Computed values

Mn<sub>2</sub>FeAl<sub>3</sub> intermetallic in P4/mmm, #123 was studied in r²SCAN, where its shear modulus G equals 79 GPa and its Young's modulus of elasticity equals 195 GPa. Ge<sub>5</sub>Te<sub>6</sub> in C2/c, #15 was studied in r²SCAN, where its formation energy from the elements equals -0.01 eV/atom. Within r²SCAN, the copper chromium selenide Cu<sub>3</sub>Cr<sub>4</sub>Se<sub>8</sub> in Imm2, #44 is found to have a ρ of 5.84 g/cm^3, an energy above the lowest-energy combination of other phases of 19 meV atom⁻¹, a cohesive energy per atom of 3.70 eV/atom and a total density of states (TDOS) at E<sub>F</sub> of 0.30 per eV per atom. Na3LiGa4Si8O24 in P2 was studied in r²SCAN, where its magnetization M equals 0.00 μB/atom. Within r²SCAN, Hf<sub>7</sub>Rh<sub>3</sub> intermetallic in P6<sub>3</sub>mc, #186 is found to have a magnetization M of 0.00 μB/atom. Within r2SCAN+U, ZnMnFe4O8 in F-43m is found to have a magnetization M of 1.07 μB/atom. Experimentally, Mn0.5Zn0.5Fe2O4 (alloy, spinel, Fd-3m) has a saturation moment per atom of 1 μB. Within r²SCAN, Ta6O in C2/m is found to have a formation energy from the elements of -0.62 eV/atom. Rb<sub>2</sub>HgAsBr<sub>6</sub> in Fm-3m, #225 was studied in r²SCAN, where its ρ equals 4.51 g/cm^3, its energy above the lowest-energy combination of other phases equals 71 meV atom⁻¹, its cohesive energy per atom equals 2.34 eV/atom and its total density of states (TDOS) at E<sub>F</sub> equals 0.19 per eV per atom. Within r²SCAN, CsCl-type LiHg in Pm-3m, #221 is found to have a formation energy from the elements of -0.38 eV/atom. Measurements on it find a formation enthalpy of -87 kJ/mol (291 K, thermochemical data quoted from Bichowsky and Rossini). Mg2VN3 in Cmc21 was studied in Kwant, on bands from HSE06 with spin-orbit coupling (remark: or less, for an indirect gap, without phonons), where its tunnel diode peak current density J<sub>P</sub> equals -6 log₁₀ of A/cm² and its tunnelling current at a reverse bias of 0.3 V equals -6 log₁₀ of A/cm². Within r2SCAN+rVV10, Zr7N8 in C2/m is found to have a lowest plasma energy E<sub>p</sub> over electric-field directions of 3.71 eV, an E<sub>p</sub>,mid/E<sub>p</sub>,max of the three principal plasma energies of 0.91, a fraction of incident solar radiation absorbed by a flat surface of 42 %, a visible light transmission (VLT) at 10 nm film thickness of 74 %, a quasi-static Q<sub>LSPR</sub> (−ε<sub>1</sub>/ε<sub>2</sub>) at 633 nm of 1.03 and an optical reflectance for 633 nm light of 60 %. A (110)-oriented surface of Sc<sub>7</sub>Al<sub>3</sub> intermetallic in Cmmm, #65 was studied in r²SCAN, where its workfunction equals 3.23 eV. A (111)-oriented surface of yttrium copper antimonide YCuSb<sub>2</sub> in P4/nmm, #129 was studied in r²SCAN, where its surface energy σ equals 0.78 J/m². Within r2SCAN+rVV10, the cadmium scandium oxide CdSc<sub>2</sub>O<sub>4</sub> in Fd-3m, #227 is found to have a maximum acousto-optic figure of merit M<sub>2</sub> for longitudinal waves of 1.00 10⁻¹⁵ s³/kg, a maximum n⁷p²/(ρv) for Brillouin scattering of 26.4 10⁻⁹ m² s/kg, a pressure derivative of the average refractive index (dn/dP) of -0.56 10⁻³ per GPa and a highest photoelastic stress coefficient of 5.85 per TPa. the lead titanium tin oxide PbTi<sub>2</sub>SnO<sub>6</sub> in Amm2, #38 was studied in HSE, where its computed minimum vertical gap between the valence and conduction bands equals 2.48 eV. Within Boltzmann equation in r2SCAN, chalcopyrite BeSiAs2 in I-42d is found to have a r2SCAN BTE coherent share of κ<sub>lat</sub> at room temperature of 0.38 %, a ratio of largest to smallest principal lattice thermal conductivity at room temperature from the phonon Boltzmann equation at the r²SCAN level of 1.01, a κ<sub>lat</sub> along the lowest-conductivity axis (T = 300 K, BTE, r²SCAN) of 123.53 W/m-K, an average phonon broadening relative to mode frequency at room temperature from the BTE with the r2SCAN functional of 0.21 % and an orientation-averaged phonon thermal conductivity at room temperature from r²SCAN Boltzmann transport calculations of 123.99 W/m-K. MgCdTe2 in P-4m2 was studied in HSE06 with spin-orbit coupling, where its difference between the direct and fundamental band gaps (HSE06+SOC) equals 0.00 eV and its decrease in the HSE06 bandgap on including SOC equals 0.29 eV. A (131)-oriented surface of TaNb<sub>2</sub>Mo<sub>2</sub> intermetallic in Cmcm, #63 was studied in r²SCAN, where its surface energy σ equals 2.85 J/m². HoBr2F in P63/mmc was studied in the Bethe-Salpeter equation for an X-ray absorption spectrum (on r2SCAN's bands), where its BSE-calculated cross-section σ at the first peak of the fluorine K-edge NEXAFS spectrum equals 2.07 Mb. Within HSE, Sc3AlO6 in Ia-3 is found to have a computed minimum vertical gap between the valence and conduction bands of 4.85 eV, a ρ of 3.88 g/cm^3 and an energy above the lowest-energy combination of other phases of 61 meV atom⁻¹. Within r2SCAN, from the Fermi surface, WAl4 in Cmmm is found to have a ⟨ω<sub>p</sub>⟩ of 5.14 eV. the yttrium nitride Y<sub>5</sub>N<sub>4</sub> in P-3m1, #164 was studied in r²SCAN (remark: the magnetic order is undecided), where its maximum magnetic moment on an individual atom equals 0.07 μ_B, its magnetisation μ<sub>0M</sub> equals 0.05 T and its magnitude of the spin polarization at the Fermi level equals 35 %. the indium gallium phosphide In<sub>3</sub>GaP<sub>4</sub> in P-43m, #215 was studied in r2SCAN+rVV10, where its formation energy from the elements equals -0.38 eV/atom. Within r2SCAN+rVV10, HgZn2Te3 in Cc is found to have a formation energy from the elements of -0.41 eV/atom.